DFT results

Task: estimate the DSH result for HgZn6Te7 (No. 1).
Answer: theoretical max. energy gap near E_F 1.975 eV and theoretical energy gap between occupied and unoccupied states 1.975 eV

Task: estimate the r²SCAN0 result for Tl2TeCl2Br4 (No. 12).
Answer: theoretical max. energy gap near E_F 3.630 eV and theoretical energy gap between occupied and unoccupied states 3.630 eV

Task: estimate the HSE06 result for ordered AlP0.625As0.375 (No. 8).
Answer: theoretical max. energy gap near E_F 2.434 eV and theoretical energy gap between occupied and unoccupied states 2.434 eV

Q: What does DD-r²SCANH give for Pt substituting for Mn in NaMnSi2O6 (C2/c) (1 in 4) (remark: doubtful)?
A: The theoretical max. energy gap near E_F is 2.872 eV and the theoretical energy gap between occupied and unoccupied states is 2.872 eV.

Task: estimate the RS-DDH result for Va_O^{0} in K2LaO6I (No. 225) (cell size N_atoms = 40).
Answer: theoretical max. energy gap near E_F 4.106 eV and theoretical energy gap between occupied and unoccupied states 4.106 eV

Q: What does vdW-DF give for vanadium substituting for Sn in Zn2SnSe4 (No. 82) (on 1 of 5 sublattice sites) (remark: doubtful)?
A: The theoretical max. energy gap near E_F is 0.621 eV.

Q: What does HISS+SOC give for Cs2Pt3Te4 (No. 69)?
A: The theoretical max. energy gap near E_F is 2.086 eV and the theoretical energy gap between occupied and unoccupied states is 2.086 eV.

Q: What does CAM-B3LYP give for Ta_Al in rhombohedral LaAlO3 (on 1 of 8 sublattice sites)?
A: The theoretical max. energy gap near E_F is 4.567 eV, the theoretical energy gap between occupied and unoccupied states is 3.828 eV and the net μ_spin per cell is 2 Bohr magnetons.
Measurements on undoped LaAlO3 (perovskite, R-3c) find a band gap of 5.6 eV.

Task: estimate the r²SCAN+D4 result for Sb substituting for Te in Ca4BiTe2Br (I4/mmm) (1 in 10).
Answer: theoretical max. energy gap near E_F 1.317 eV and theoretical energy gap between occupied and unoccupied states 0.000 eV

Q: What does HSE06 give for KNaWO2F4 (No. 129)?
A: The theoretical max. energy gap near E_F is 4.140 eV and the theoretical energy gap between occupied and unoccupied states is 4.140 eV.

Task: estimate the PBE0-1/3 result for Bi2Sb4SeTe8 (No. 156).
Answer: theoretical max. energy gap near E_F 1.373 eV and theoretical energy gap between occupied and unoccupied states 1.373 eV

Task: estimate the r²SCANh result for Va_S^{0} in BaAg2GeS4 (No. 23) (cell size N_atoms = 32).
Answer: theoretical max. energy gap near E_F 2.003 eV and theoretical energy gap between occupied and unoccupied states 2.003 eV
In the lab, undoped BaAg2GeS4 (I-42m) shows a band gap of 2.02 eV (powder, UV-Vis-NIR diffuse reflectance).

Task: estimate the PBEsol result for vanadium substituting for Se in CaSeO4 (No. 64) (on 1 of 4 sublattice sites).
Answer: theoretical max. energy gap near E_F 3.585 eV and theoretical energy gap between occupied and unoccupied states 0.000 eV

Q: What does HSE06 give for KNaS (P4/nmm)?
A: The theoretical max. energy gap near E_F is 3.538 eV and the theoretical energy gap between occupied and unoccupied states is 3.538 eV.

Task: estimate the DSH result for Re_Hg in cinnabar-type HgSe (on 1 of 12 sublattice sites) (remark: doubtful: the run may have ended in a false, metastable or unconverged electronic or spin state).
Answer: theoretical max. energy gap near E_F 0.264 eV and theoretical energy gap between occupied and unoccupied states 0.000 eV
Experimentally, undoped HgSe (F-43m) has a band gap of 0.0 eV (zero-gap material).

Task: estimate the mBEEF result for Ru substituting for Ir in IrP2 (P21/c) (1 in 12).
Answer: theoretical max. energy gap near E_F 0.755 eV and theoretical energy gap between occupied and unoccupied states 0.000 eV
Experiment gives undoped IrP2 (P21/c) an optical gap of 1.1 eV (298 K).

Q: What does r²SCAN+rVV10 give for Na_Sr in Sr2CrTaO6 (No. 87) (on 1 of 8 sublattice sites) (remark: not the ground state)?
A: The theoretical max. energy gap near E_F is 1.843 eV and the theoretical energy gap between occupied and unoccupied states is 0.000 eV.

Task: estimate the HSE06 result for B_i^{0} in RbMgBO3 (No. 198) (cell size N_atoms = 24).
Answer: theoretical max. energy gap near E_F 3.845 eV, theoretical energy gap between occupied and unoccupied states 1.851 eV, net μ_spin per cell 1 Bohr magnetons and highest spin moment of any atom 0.076 Bohr magnetons

Task: estimate the HSE06 result for NaGeSbO5 (No. 15).
Answer: theoretical max. energy gap near E_F 4.153 eV and theoretical energy gap between occupied and unoccupied states 4.153 eV

Q: What does TASK give for Bi_Sn in BaHgSnS4 (No. 40) (on 1 of 4 sublattice sites)?
A: The theoretical max. energy gap near E_F is 1.750 eV and the theoretical energy gap between occupied and unoccupied states is 0.381 eV.
Experiment gives undoped BaHgSnS4 (Ama2) a band gap of 2.77 eV (powder).

Q: What does HSE03 give for HgZn3Se2Te2 (No. 160)?
A: The theoretical max. energy gap near E_F is 0.305 eV and the theoretical energy gap between occupied and unoccupied states is 0.305 eV.

Task: estimate the r²SCAN+rVV10 result for Hg_Ag (4-fold site) in Ag2SiS3 (No. 14) (on 1 of 8 sublattice sites).
Answer: theoretical max. energy gap near E_F 1.249 eV and theoretical energy gap between occupied and unoccupied states 0.000 eV

Task: estimate the HISS result for Li_La^{0} in double perovskite LiLa2RuO6 (cell size N_atoms = 40) (remark: not the ground state; doubtful).
Answer: theoretical max. energy gap near E_F 0.749 eV

Q: What does r²SCAN+D3(BJ)-ATM give for Ba_Ca in cotunnite-type CaF2 (on 1 of 8 sublattice sites)?
A: The theoretical max. energy gap near E_F is 8.354 eV and the theoretical energy gap between occupied and unoccupied states is 8.354 eV.
Experimentally, undoped CaF2 (Fm-3m) has a band gap of 12.1 eV (bulk).

Task: estimate the HSE06+D3(BJ) result for Te_Se^{0} (site 2 of 3) in Ga8TeSe3S4 (No. 6) (cell size N_atoms = 32).
Answer: theoretical max. energy gap near E_F 1.837 eV and theoretical energy gap between occupied and unoccupied states 1.837 eV

Task: estimate the r2SCAN result for Ba_Sr in scheelite-type SrMoO4 (on 1 of 8 sublattice sites).
Answer: theoretical max. energy gap near E_F 4.193 eV and theoretical energy gap between occupied and unoccupied states 4.193 eV

Q: What does HSE06 give for H_i^{0} in RbTlS (No. 160) (cell size N_atoms = 36)?
A: The theoretical max. energy gap near E_F is 1.691 eV, the theoretical energy gap between occupied and unoccupied states is 0.328 eV, the net μ_spin per cell is 1 Bohr magnetons and the highest spin moment of any atom is 0.120 Bohr magnetons.

Task: estimate the HSE06 result for Ni_S in β-GaS (on 1 of 16 sublattice sites).
Answer: theoretical max. energy gap near E_F 1.629 eV and theoretical energy gap between occupied and unoccupied states 1.629 eV
Measurements on undoped GaS (P63/mmc) find a band gap of 2.5 eV.

Task: estimate the r²SCANh result for YScN2 (No. 164).
Answer: theoretical max. energy gap near E_F 0.921 eV and theoretical energy gap between occupied and unoccupied states 0.921 eV

Q: What does DD-r²SCANH give for Ga7P6As (Cm)?
A: The theoretical max. energy gap near E_F is 2.202 eV and the theoretical energy gap between occupied and unoccupied states is 2.202 eV.

Q: What does RS-DDH give for Ag2Cr2O7 (No. 12)?
A: The theoretical max. energy gap near E_F is 2.047 eV and the theoretical energy gap between occupied and unoccupied states is 2.047 eV.

Task: estimate the PBEsol result for Hg_Al (site 4 of 4) in InAl2PAs2 (No. 156) (on 1 of 16 sublattice sites).
Answer: theoretical max. energy gap near E_F 0.826 eV and theoretical energy gap between occupied and unoccupied states 0.000 eV